Simulation summary

| crystal | symmetry | system | expt. | functional | remark | result |
|---|---|---|---|---|---|---|
| beta-H2CoO2 | - | ultrathin sheet, 1 layer | - | r²SCAN+rVV10 | doubtful: the average over energy may be far from the value at the Fermi level itself, and can even change the other way | D(E) averaged from about 0.2 eV below to about 0.2 eV above EF 0.960 states/eV per atom |
| costibite CoSbS | - | manganese-for-cobalt substitution, 1 in 8 | - | DFT-r2SCAN | doubtful: it includes the strain energy of another functional's geometry | energy of substitution 0.44 eV |
| AuSn2 | Fm-3m | - | AuSn2 (Pbca): formation enthalpy -42.61 kJ/mol, or -0.1472 eV/atom (solution calorimetry) | r²SCAN+SOC | doubtful: it includes the strain energy of another functional's geometry | ΔEf -0.04 eV/atom |
| CuSe2 | Pa-3 | (001) surface, 12.1 Å film | - | DFT-PBE | - | D(E) averaged from about 0.2 eV below to about 0.2 eV above EF 0.572 states/eV per atom |